DFT results

Ag2Si in R-3m, on the lattice of Li2Si
functional: r2SCAN+rVV10
theoretical band gap: 0.0 eV

wurtzite indium antimonide
functional: PET-OMAD-S (machine-learned potential)
volume: 35 Å³ per atom
experiment: InSb (F-43m): volume = 34.12 Å³/atom (diffraction)

trigonal InGaSSe in P3m1, (0001) biaxial strain, ε = -0.75%
functional: r2SCAN+D3(BJ)
lattice constant a: 3.771 Å
lattice constant c: 8.146 Å
density: 4.893 g/cm³
mean distance to the nearest neighbour: 2.490 Å
shortest distance from Se to its first shell of neighbours: 2.590 Å
longest distance from Se to its first shell of neighbours: 2.590 Å

β-molybdenum disilicide, (10-10) biaxial strain, ε = -1.2%
functional: B1WC
theoretical band gap: 0.7 eV

cubic LiYRhBi in F-43m
functional: vdW-DF
volume: 20 Å³ per atom

cubic PtRhSi in F-43m
functional: PBEsol
volume: 15 Å³ per atom

trigonal SrGe2Te3 in P-3m1
functional: PBEsol
lowest optical phonon at the zone centre (negative if imaginary): 24.75 cm⁻¹

rhombohedral LuBiO3 in R-3, at a pressure of 6 GPa
functional: optB88-vdW
volume: 15 Å³ per atom

trigonal Rh2In3 in P-3m1, at a pressure of 16 GPa
functional: rMS-RPBEl
volume: 17 Å³ per atom

LuTaS4 in C2/c
functional: HSE06
lattice constant a: 7.779 Å
lattice constant b: 13.39 Å
lattice constant c: 6.061 Å
density: 6.370 g/cm³
mean distance to the nearest neighbour: 2.421 Å
β of the conventional cell: 126.9 °

trigonal MgCdSSe in P3m1
functional: PBEsol
volume: 25 Å³ per atom

r-BN in R3m, -2% uniaxial strain along [11-20]
functional: r2SCAN+rVV10
remark: without LO-TO splitting
highest zone-center phonon: 1421 cm⁻¹
experiment: unstrained BN (rhombohedral, ABC stacking, R3m): highest zone-centre phonon = 1366 cm⁻¹ (powder, Raman spectroscopy)